Relaxed structures from a DFT study of GaSb (F-43m) with Si on 6.25% of the Sb sites (1.1×10²¹ cm⁻³); periodic array of neutral dopants, at the undoped r2SCAN+rVV10 lattice

They can include metastable forms, forms that only their symmetry keeps from distorting, and reference structures, such as a clean host or a free molecule. Many lattices were held, and may come from another functional.

A doped cell (Ga16SiSb15), relaxed in r2SCAN on the undoped crystal's lattice:
{"group": "I-43m", "cell": {"a": 12.209}, "sites": [["Ga", "8c", 0.1147, 0.1147, 0.8853], ["Ga", "24g", 0.1254, 0.3738, 0.6262], ["Sb", "6b", 0, 0, 0.5], ["Sb", "24g", 0.0013, 0.2475, 0.7525], ["Si", "2a", 0, 0, 0]]}
